Simulation summary

Fe3PdPtNi2 (space group P-1)
functional: EAM (force field)
K0: 162 GPa

FrAgSnCl4F2 (space group C2)
functional: HISS
K0: 9 GPa

Sr2PAt (space group R-3m)
functional: r²SCAN
K0: 30 GPa

CaPb2Br6 (space group C2/m)
functional: LDA
K0: 24 GPa

InSe (space group Cm)
functional: MACE-MPA-0+D3(BJ) (machine-learned potential)
K0: 27 GPa
measured: InSe (3-layer polytype, R3m): bulk modulus 35 GPa (ultrasonic measurement)

Mg3RuPd2In3 (space group P-62m)
functional: GGA-PBEsol
K0: 94 GPa

Zr2SSe3 (space group Pmn21)
functional: PET-MAD-S 1.6+D3(BJ) (machine-learned potential)
K0: 36 GPa

Ba2MgSn6 (space group P-3m1)
functional: GGA-PBEsol
K0: 42 GPa

ZrPd2O6 (space group P-31m)
functional: SevenNet-l3i5 (machine-learned potential)
K0: 188 GPa

Ba3SiCl2 (space group Immm)
functional: PET-OMAD-S+D3(BJ) (machine-learned potential)
K0: 25 GPa

BaTaSbO6 (space group P312)
functional: r²SCAN
K0: 95 GPa

WCo8 (space group I4/mmm)
functional: MACE-MPA-0 (machine-learned potential)
K0: 219 GPa

rock-salt PbSe (space group Fm-3m)
functional: GGA-PBEsol
K0: 54 GPa
measured: bulk modulus 54 GPa (clausthalite)

ZrPtSSe3 (space group Cm)
functional: rVV10
K0: 37 GPa

Ti3TaRu4 (space group P4/mmm)
functional: GGA-PBEsol
K0: 242 GPa

Na2PdH6 (space group Fm-3m)
functional: GGA-PBEsol
K0: 24 GPa

Y3Zn2Al3 (space group Cmcm)
functional: MACE-MPA-0 (machine-learned potential)
K0: 60 GPa

Zr2InN (space group Cmcm)
functional: GGA-PBEsol
K0: 137 GPa

RuWO5 (space group Amm2)
functional: GGA-PBEsol
K0: 219 GPa

BaAuNiSn2 (space group P4/nmm)
functional: GGA-PBEsol
K0: 76 GPa

RhNiCu4 (space group P4/mmm)
functional: GGA-PBEsol
K0: 193 GPa

Sc8AlInSe2S4 (space group C2/m)
functional: GGA-PBEsol
K0: 89 GPa

V2Mo2Si7Ge (space group Cm)
functional: PET-OMat-S (machine-learned potential)
K0: 181 GPa

Y2SSeH2 (space group P-3m1)
functional: GGA-PBEsol
K0: 94 GPa